Computed values

We ran DFT (r2SCAN) on La4HfTiNb2O6N6 (P1) and found that its shear modulus is 88 GPa and its Young's modulus is 225 GPa.

We ran hybrid DFT (HSE06) on YCuO2 (P-6m2) (temperature: 300) and found that its lattice thermal conductivity along c at 300 K by the Boltzmann equation in HSE06 is 18.64 W/(m K).

We ran DFT (r2SCAN) on Cs2ZrBi2 (Ibam) and found that its net magnetic moment is 0.00 μB per atom.

When TlNbO2F2 (P31m) is calculated with r²SCAN+rVV10, the shear modulus is 19 GPa and the Young's modulus is 49 GPa.

When BiSnTe (P-3m1) is calculated with r²SCAN+rVV10, the width of the hyperbolic range of photon energy is 0.00 eV, the chroma C* is 1, the lightness L* is 83, the redness a* is 1, the yellowness b* is -1 and the share of sunlight that a flat surface absorbs is 38 %.

When AgCd2InS4 (I-42m) (temperature: 300) is calculated with Boltzmann equation in PET-MAD, on a structure that the potential relaxed and DFT didn't, the share of the lattice thermal conductivity that is tunnelling between modes at 300 K by the Boltzmann equation in a learned potential is 9.27 %, the share of the heat-carrying phonons' scattering that is by four-phonon collisions at 300 K by the Boltzmann equation in a learned potential is 38.5 %, the free path beyond which half of the heat is carried at 300 K by the Boltzmann equation in a learned potential is 11.3 nm, the lattice thermal conductivity along a at 300 K by the Boltzmann equation in a learned potential is 1.15 W/(m K), the lattice thermal conductivity along b at 300 K by the Boltzmann equation in a learned potential is 1.15 W/(m K) and the lattice thermal conductivity along c at 300 K by the Boltzmann equation in a learned potential is 1.18 W/(m K).

We ran r²SCAN+rVV10 on ordered BiOI0.5Cl0.5 (P4mm) and found that its net magnetic moment is 0.00 μB per atom.

We ran DFT (r2SCAN) on MoOs4B5 (P-6m2) and found that its volume is 10.5 Å³ per atom.

We ran DFT (r2SCAN) on a (110) slab of GaP (gallium monophosphide) (P4_2/mnm) and found that its surface energy is 0.77 J/m². In the lab, GaP (F-43m) shows a surface energy of 0.94 J/m² ((110) face, fracture energy, fracture experiments).

We ran DFT (r2SCAN) on the (211) surface of DyPaNi2B8 (I4/mmm) (no spin) and found that its surface energy is 2.51 J/m².

When CdSnN2 (cadmium tin nitride) (Pna2_1) (temperature: 300) is calculated with Boltzmann equation in PET-MAD, on a structure that the potential relaxed and DFT didn't, the mean lattice thermal conductivity at 300 K by the Boltzmann equation in a learned potential is 30.92 W/(m K), the lattice thermal conductivity in its best direction at 300 K by the Boltzmann equation in a learned potential is 33.32 W/(m K), the lattice thermal conductivity in its worst direction at 300 K by the Boltzmann equation in a learned potential is 29.37 W/(m K), the ratio of the best direction's lattice thermal conductivity to the worst's at 300 K by the Boltzmann equation in a learned potential is 1.13, the mean lattice thermal conductivity with one isotope of each element at 300 K by the Boltzmann equation in a learned potential is 33.09 W/(m K) and the mean width of the phonons, as a share of their frequency, at 300 K by the Boltzmann equation in a learned potential is 0.49 %.

We ran hybrid DFT (HSE06) on β-GaAlO3 and found that its calculated least direct gap is 5.20 eV and its calculated band gap with spin-orbit coupling is 5.14 eV. When GaAlO3 (alloy, R-3c) is measured, the band gap is 6.45 eV (film, XPS energy-loss onset).

We ran DFT (r2SCAN) on CsRbHfMoN4 (P2_13) (temperature: 300) and found that its lattice thermal conductivity along c at 300 K by the Boltzmann equation in r2SCAN is 0.83 W/(m K).

We ran DFT (r2SCAN) on a (021) slab of Na2BiSbSe4 (P2_1/c) (remark: perhaps lowered by a distortion) and found that its surface energy is 0.29 J/m².

We ran DFT (r2SCAN) on ordered Hf0.5Zr0.5O2 (P4/nbm) and found that its net magnetic moment is 0.00 μB per atom.

When ordered Ga1.25Al1.75O4 (R3m) is calculated with DFT (r2SCAN), the energy above competing phases is 45 meV/atom.